Simulation summary

r2SCAN+D4 run on scandium oxide bromide (ScOBr) (space group Pmmn) finished: V/N = 20 Å^3/atom; vs measured: volume 20.36 Å³/atom (293 K, diffraction)
DFT-PBEsol run on AgAl2 (space group I4/mmm), wavelength: 633, thickness: 10 finished: yellowness (b*) = -2, CIELAB chroma = 3, fraction of incident solar radiation absorbed by a flat surface = 15 %, luminous transmittance in daylight (10 nm film) = 14 %, width of the energy window where the principal components of Re ε differ in sign = 0.00 eV, reflectance contrast between polarisations at 633 nm = 24 points
r2SCAN+rVV10 run on B2 VRu (space group Pm-3m), no spin finished: V/N = 13 Å^3/atom; vs measured: VRu (Pm-3m): volume 13.50 Å³/atom (diffraction)
r2SCAN+rVV10 run on AuI2Cl (space group P-42_1m) finished: principal EFG component Vzz at I = 101.50 10²¹ V/m², EFG asymmetry parameter η at I = 0.35, highest ¹²⁷I NQR frequency = 494.8 MHz
hybrid DFT (HSE06) run on Rb2AgTaS4 (space group Fddd) finished: calculated bandgap energy = 3.5 eV
DFT (r2SCAN) run on TcBe2 (space group P63/mmc) finished: formation energy = -0.4 eV/atom
r2SCAN, from the Fermi surface run on Sc2BC2 (space group I4/mmm) finished: average plasma frequency = 3.91 eV
hybrid DFT (HSE06) run on BiGeAsO6 (space group R3) finished: calculated minimum direct energy gap = 4.40 eV, crystal density = 6.55 g/cm3, formation energy with respect to competing phases = 101 meV/atom
at 0 K, r2SCAN run on lithium calcium orthosilicate (Li2CaSiO4) (space group I-42m) finished: max. clamped EO coefficient rij = 0.68 pm/V, maximum clamped electro-optic figure of merit n³r = 3.3 pm/V, maximum clamped n³r/ε (ε along the applied field) = 0.28 pm/V
DFT (r2SCAN) run on Ba2BiVO6 (space group Cmc2_1) finished: largest squared coupling factor of the longitudinal thickness mode = 0.7 %, d33,max = 3.9 pC/N, piezoelectric coefficient e33 along the direction of its maximum = 0.34 C/m², maximum effective transverse piezoelectric coefficient e31,f = 0.43 C/m², g33,max = 34.0 mV m/N, max. harvester FoM e31,f²/ε = 1.7 GPa
r2SCAN+rVV10 run on silicon monoarsenide (SiAs) (space group P6_3/mmc) finished: m*_DOS,e = 2.563 mₑ, smallest principal value of the conduction-band effective mass tensor = 0.254 mₑ, maximum directional electron effective mass = 0.773 mₑ, splitting between the lowest and next conduction bands at the conduction band minimum = 0.02 eV, valence-band DOS effective mass = 0.495 mₑ, hole effective mass in the lightest direction = 0.137 mₑ
DFT-PBEsol run on Zn3F7 (space group Pmmm) finished: total magnetic moment per atom = 0.0 μB per atom